Simulation summary

When tetragonal Hg2ClI (I4mm) is calculated with r²SCAN+D3(BJ), the directionally averaged hole effective mass (harmonic mean) is 0.829 m_0.

When trigonal MoSSe (P3m1) (biaxially strained by +1% in the (0001) plane) is calculated with PBE+D3(BJ), the cell length a is 3.243 angstrom, the lattice constant c is 24.69 angstrom, the density ρ is 6.112 g/cm³, the average nearest-neighbor distance is 2.461 angstrom, the smallest first-neighbour distance of selenium is 2.520 angstrom and the maximum first-shell bond length around selenium is 2.529 angstrom. In experiments on MoSSe (P3m1), a = 3.25 Å (film, 1 layer, 13 K, STM height profile).